Simulation summary

At the SevenNet-0+D3(BJ) (machine-learned potential) level, Al2InGaO6 (No. 187) shows a mean atomic volume of 11.0 Å3/atom.

At the PET-OMat-S (machine-learned potential) level, Ba2FeTaO6 (P4/mmm) (remark: not the ground state; without LO-TO splitting) shows a highest-frequency Γ mode without LO–TO splitting of 689 cm-1.

According to r²SCAN, V3Mn9O16 (No. 5) has a net spin moment of 0.10 μB per atom.

According to GGA-PBEsol, Nb2CN (No. 74) has a mean density of states in a window of roughly ±0.4 eV centred on EF of 0.375 states/eV per atom.

According to MACE-MPA-0 (machine-learned potential), GaB3P4 (No. 215) has a calculated Vickers hardness (empirical relation) of 9.457 GPa, a longitudinal wave velocity of the polycrystalline aggregate of 7.668 km s⁻¹, a speed of sound (shear waves, polycrystal) of 4.239 km s⁻¹ and an elastic-constant Debye temperature TD of 591.1 K.

According to PBE+D3(BJ), KBi2 (Fd-3m) has a mean atomic volume of 35.2 Å3/atom.

At the GGA-PBE level, Dy2MnFe4Ge8 (P-3m1) shows a ΔHf of -0.24 eV atom⁻¹.

According to WC, beta-silicon carbide (uniaxially strained by -1.2% along [001]) has a calculated electronic band gap of 1.11 eV. Experimentally, unstrained SiC (3C, F-43m) has a band gap of 2.4 eV (300 K).

At the PET-OMat-S (machine-learned potential) level, Ga2AlAs3 (No. 44) ((001) biaxial strain, ε = +0.8%) shows a mean atomic volume of 23.9 Å3/atom.

According to GGA-PBE, C40 chromium disilicide has a calculated electronic band gap of 0.37 eV. Experimentally, it has a band gap of 0.4 eV (hexagonal C40, quoted from earlier experiments).

According to GGA-PBE, ZrCo6Ge6 (P6/mmm) (+1% biaxial strain in the (0001) plane) has a mean density of states in a window of roughly ±0.4 eV centred on EF of 0.771 states/eV per atom, a strain energy per atom of 2.500 meV/atom and a ⟨σ∥⟩ (tension positive) of 2.980 GPa.

According to DFT-LDA, Sn5C7Si4 (No. 156) has a ΔHf of 0.93 eV atom⁻¹.

According to GGA-PBEsol, Li3N (P6/mmm) (+1% biaxial strain in the (0001) plane) has a lattice constant a of 3.645 Å, a cell parameter along the c axis of 3.846 Å, a density of 1.307 g/cm3, a nearest-neighbor distance averaged over all atoms of 2.014 Å, a shortest Li–neighbor distance in the first coordination shell of 1.923 Å and a maximum first-shell bond length around lithium of 2.105 Å. In the lab, unstrained Li3N (Li3N type, hP4, P6/mmm) shows a = 3.665, c = 3.89 Å. In the lab, unstrained Li3N (hexagonal, P6/mmm) shows a density of 1.27 g/cm³ (298 K).

According to BLYP, BP (P-6m2) (remark: doubtful: it includes the strain energy of another functional's geometry) has an energy relative to zinc blende of 1498 meV/atom.

According to PET-OMAD-S (machine-learned potential), CaLa2Ti (P-3m1) has a ΔHf of 0.24 eV atom⁻¹.

According to DFT-LDA, Sn3PtS8 (C2/m) has a ΔHf of -0.55 eV atom⁻¹.